Simulation summary

compound & symmetry & case & functional & remark & result & experiment \\
\hline
InSbSSe2 & P3m1, No. 156 & - & HSE06+D3(BJ) & - & calculated minimum direct energy gap 0.895 eV; directional harmonic mean hole mass ⟨1/mh*⟩⁻¹ 0.517 mₑ; median optical excitation energy 3.692 eV & - \\
W3MoO12 & I4mm & +2.4% uniaxial strain along [100] & HSE06 & - & calculated minimum direct energy gap 1.419 eV; median optical excitation energy 6.225 eV; E_strained − E_unstrained 12.22 meV atom⁻¹; stress along the uniaxial loading direction (positive for tension) 11.88 GPa & - \\
Ba3ZnTaNbO9 & P3m1 & on the lattice of Sr3ZnTaNbO9 & DD-PBE0 & - & calculated minimum direct energy gap 5.203 eV & - \\
Sr3MnN3 & Cmcm & - & HSE06 & - & calculated minimum direct energy gap 1.727 eV; largest single-site spin moment (m_max) 2.076 μ_B & - \\
InTeCl & C2/m, No. 12 & - & HSE06 & doubtful: the cells may differ in a second way, such as a distortion that only some of them made, so their differences needn't come from the stated change & calculated minimum direct energy gap 2.172 eV & - \\
C5H5NO3 & Pnma, No. 62 & at 4 GPa & rev-vdW-DF2 & - & calculated minimum direct energy gap 3.529 eV & - \\
Zr2AuAg3K4S8 & C2, No. 5 & +1.6% axial strain in the [001] direction & PBE0-1/3 & - & calculated minimum direct energy gap 3.870 eV & - \\
Ga4Al2AsSb5 & C2 & - & M06-2X & - & calculated minimum direct energy gap 3.386 eV & - \\
SnPbTeSe & Pmm2, No. 25 & - & HSE06 & - & calculated minimum direct energy gap 0.269 eV & - \\
davemaoite (CaSiO3) & Pm-3m, No. 221 & - & WC & - & calculated minimum direct energy gap 4.745 eV & - \\
C16H6S6 & C2/c, No. 15 & - & HSE06+D3(BJ) & - & calculated minimum direct energy gap 2.426 eV; directional harmonic mean hole mass ⟨1/mh*⟩⁻¹ 1.293 mₑ & - \\
BeCd3Te4 & I-42m & +2.25% shear strain between [100] and [001] & LC-ωPBE & - & calculated minimum direct energy gap 6.333 eV & - \\
AlB4N5 & Imm2 & - & HSE12s & - & calculated minimum direct energy gap 4.899 eV; median optical excitation energy 13.07 eV & - \\
Si2CN4 & Aea2 & +0.5% uniaxial strain along [010] & DD-RSH-CAM & - & calculated minimum direct energy gap 7.494 eV & - \\
C12H6N2O2S2 & P21/c, No. 14 & at 6 GPa & GW (G₀W₀@r2SCAN) & - & calculated minimum direct energy gap 1.985 eV & - \\
C5H3BrN2Te2 & P1, No. 1 & at 4 GPa & r2SCAN+D3(BJ)-ATM & - & calculated minimum direct energy gap 1.162 eV & - \\
C6H6N2O2 & Pna21, No. 33 & at 2 GPa & HSE06+D3 & - & calculated minimum direct energy gap 3.802 eV & - \\
KFr3Br4 & Cmmm, No. 65 & -3% axial strain in the [010] direction & HSE06 & - & calculated minimum direct energy gap 4.910 eV; E_strained − E_unstrained 4.036 meV atom⁻¹; stress along the uniaxial loading direction (positive for tension) -0.917 GPa & - \\
GaInPAs & Pmm2, No. 25 & - & HSE06 & - & calculated minimum direct energy gap 1.145 eV & - \\
C22H18B2 & P21/c & at 2 GPa & HSE06+D3 & - & calculated minimum direct energy gap 2.920 eV; directional harmonic mean hole mass ⟨1/mh*⟩⁻¹ 2.405 mₑ & - \\
C4H9N5 & C2/c & -0.5% biaxial strain in the (001) plane & B3PW91 & - & calculated minimum direct energy gap 7.296 eV & - \\
Fe2BiScO6 & R3, No. 146 & treated as non-magnetic & rVV10+U & doubtful: the gap is so narrow that the bands may be crossed or inverted & calculated minimum direct energy gap 0.258 eV & - \\
ZrS2Br2 & C2/m & - & HSE06+D3 & - & calculated minimum direct energy gap 2.421 eV & - \\
ZrMgTe2 & P63/mmc, No. 194 & - & optB88-vdW & - & calculated minimum direct energy gap 0.373 eV & - \\
AlB3N4 & Amm2, No. 38 & - & N12 & - & calculated minimum direct energy gap 5.808 eV & - \\
C8H4N2 & P21/c, No. 14 & at 0.5 GPa & HSE06+D3 & - & calculated minimum direct energy gap 4.240 eV & - \\
Al2In2Cu4S6TeSe & P1, No. 1 & at 1.5 GPa & HSE06 & - & calculated minimum direct energy gap 1.901 eV & - \\
BiBa2I & R-3m, No. 166 & - & SCAN+rVV10 & - & calculated minimum direct energy gap 1.079 eV & - \\
LaYAl2O6 & Imm2 & at 12 GPa & GW (G₀W₀@PBE) & - & calculated minimum direct energy gap 5.925 eV & - \\
Ag3AsO4 & R3c, No. 161 & - & CAM-B3LYP & - & calculated minimum direct energy gap 4.632 eV & Ag3AsO4 (P-43n): band gap = 1.6 eV (powder) \\
CdYCsCl6 & P312, No. 149 & with the lattice vectors of CsScCdCl6 & HSE06 & - & calculated minimum direct energy gap 5.745 eV & - \\
dimorphite (As4S3) & - & +1% equibiaxial strain in (001) & r2SCAN+D3(BJ) & - & calculated minimum direct energy gap 2.186 eV & - \\